Task: estimate the DFT (PBEsol) result for Mg₂LuSbO₆ in No. 146.
Answer: wavenumber of the lowest-lying optical phonon at the Brillouin zone centre (negative if imaginary) 150.5 cm-1, average high-frequency dielectric constant 3.861, isotropically averaged refractive index n(λ → ∞) 1.965 and birefringence (n_e − n_o) -0.022

Q: What does WC give for HfCrRuAl in F-43m (+0.8% biaxial strain in the (111) plane)?
A: The maximum spin magnetic moment on a single atom is 2.786 μ_B.

Task: estimate the HSE06 hybrid DFT result for Ti2Se in P63/mmc.
Answer: cell volume per atom 17.2 Å³ per atom
Experiment gives Ti2Se (Pnnm) a volume of 16.46 Å³/atom (diffraction).

Task: estimate the DFT (PBEsol) result for Fe2NiSn in P4/mmm.
Answer: density of states within about 0.2 eV of the Fermi energy 0.721 states/eV per atom, average band velocity magnitude at E_F 2.712 10⁵ m/s, DOS spin polarization near E_F -29.88 %, Voigt–Reuss–Hill shear modulus 49.96 GPa, isotropic Young's modulus in the Voigt–Reuss–Hill (VRH) scheme 136.3 GPa and C11 213.8 GPa

Q: What does PET-MAD-S 1.6+D3(BJ) (machine-learned potential) give for Sn₃Zr₂SSe₉ in No. 156 (+3% uniaxial strain along [11-20], other dimensions held)?
A: The strain-induced change in total energy is 7.685 meV atom⁻¹ and the uniaxial stress σ (positive in tension) is 3.091 GPa.

Task: estimate the r2SCAN+D3(BJ) result for 1T-TiSe2 in P-3m1 (-0.75% uniaxial strain along [1-100]).
Answer: average Poisson strain 0.178 %

Q: What does DFT (PBEsol) give for the lanthanum bismuth sulfide LaBiS in No. 129?
A: The cell volume per atom is 27.0 Å³ per atom.

Q: What does PET-OMAD-S (machine-learned potential) give for Ti₂NbMo₅ intermetallic in No. 131?
A: The bulk modulus B_0 is 195 GPa.

Task: estimate the r2SCAN meta-GGA result for the titanium cobalt nickel germanide Ti₂CoNiGe₂ in No. 26 (on the lattice of Ti2CoIrGe2).
Answer: density of states within about 0.4 eV of the Fermi energy 0.736 states/eV per atom, Voigt–Reuss–Hill shear modulus 74.83 GPa, isotropic Young's modulus in the Voigt–Reuss–Hill (VRH) scheme 189.1 GPa, ν (Hill average) 0.264, aggregate compressional wave velocity V_P 5.817 km s⁻¹ and v_t (polycrystal) 3.297 km s⁻¹

Task: estimate the MS-B86bl result for HfScIr₂ intermetallic in No. 221 (remark: doubtful: it includes the strain energy of another functional's geometry).
Answer: energy relative to the ordered Fm3̄m structure 0.940 meV atom⁻¹

Q: What does PET-MAD-S 1.6 (machine-learned potential) give for CaLaAgSSe₂ in No. 63?
A: The E_f is -1.76 eV/atom.

Task: estimate the DFT-LDA result for La₂Rh₃Zn intermetallic in No. 166 (remark: doubtful: it includes the strain energy of another functional's geometry).
Answer: E_f -0.67 eV/atom

Q: What does rVV10 give for C₃₄H₅₄S₂ in No. 2?
A: The E_f is -0.19 eV/atom.

Task: estimate the HSE06 hybrid DFT result for B-Ta2O5 in C2/c (+1.5% uniaxial strain along [100]).
Answer: distance from Ta to its farthest first-shell neighbor 2.152 Å and average Poisson strain -0.434 %

Task: estimate the HSE06+D3(BJ) result for 2H-TaTe2 in P63/mmc.
Answer: cell volume per atom 24.7 Å³ per atom
In the lab, TaTe2 (C2/m) shows a volume of 26.32 Å³/atom (diffraction).

Q: What does PBEsol+DMFT give for Ba2Mn2Rh2As3P in C2 (at 3 GPa)?
A: The calculated VBM–CBM gap is 0.00 eV.